1. Co4PtNi2Al (R-3m): optB88-vdW magnetic moment 0.8 Bohr magnetons per atom
2. HfSn3Se8 (I-42m), -1.5% biaxial strain in the (001) plane: DFT-PBEsol density of states N(E) averaged over approximately EF ± 0.4 eV 0.251 states/eV per atom, strain energy 4.226 meV atom⁻¹, mean in-plane stress σ∥ (positive = tensile) -1.805 GPa
3. ordered In0.5Ga0.5AlO3 (R3, No. 146), -2.4% (10-10) biaxial strain: DFT-PBEsol mean atomic volume 10 A^3/atom
4. B2 YMg (Pm-3m): PET-OMat-S (machine-learned potential) bulk elastic modulus 40 GPa [expt.: bulk modulus = 42 GPa (Voigt average from measured stiffnesses)]
5. GaAlO3 (R32, No. 155): DFT-r2SCAN effective mass of electrons 0.34 mₑ
6. PbSnO2 (P4mm, No. 99), -1% uniaxial strain parallel to [001]: PBE+D3(BJ) (remark: without LO-TO splitting) highest Γ-point phonon frequency 428 cm⁻¹
7. Cu3Au-type MnNi3: DFT-PBE density of states N(E) averaged over approximately EF ± 0.2 eV 1.008 states/eV per atom, electron spin polarization in an energy window around EF 0.69 %, arithmetic mean of the Voigt and Reuss shear moduli 90.19 GPa, Young's modulus (Voigt–Reuss–Hill average) 230.1 GPa, single-crystal elastic constant C11 240.1 GPa, single-crystal elastic constant C12 136.4 GPa
8. SbMnO3 (I4mm, No. 107): vdW-DF-cx magnetic moment 0.0 Bohr magnetons per atom
9. Co3NiSi4 (R3, No. 146), -1% (0001) biaxial strain: DFT-PBEsol lattice constant a 6.153 Å, lattice parameter c 7.710 Å, density 6.854 g/cm³, mean nearest-neighbor separation 2.293 Å, minimum first-shell distance around Si 2.283 Å, largest Si–ligand distance in the first coordination shell 2.741 Å
10. Ag5CuSn6 (P-3m1, No. 164): DFT-PBEsol single-crystal elastic constant C33 141.0 GPa, single-crystal elastic constant C44 37.78 GPa
11. Hf5ZrCN5 (Cm, No. 8), -0.8% uniaxial strain parallel to [001]: DFT-PBEsol computed VBM–CBM gap 0.0 eV
12. Li2NbPO6 (R3, No. 146): MACE-MPA-0 (machine-learned potential) mean atomic volume 10 A^3/atom
13. ordered Sn0.2Si0.8C (I-4m2, No. 119): DFT-PBEsol effective mass of electrons 0.29 mₑ
14. γ-CuI (F-43m), -1% biaxial strain in the (111) plane: RPBE+U mean atomic volume 30 A^3/atom [expt.: unstrained CuI (F-43m): volume = 29.08 Å³/atom (diffraction)]
15. GeBiSb3S7 (P3m1): HSE06@PBE computed min. direct gap 0.768 eV
16. Al3PAs2 (I-4m2, No. 119): PET-MAD-S 1.6 (machine-learned potential) minimum optical phonon frequency ω_min at the Γ point (imaginary modes negative) 97.35 cm⁻¹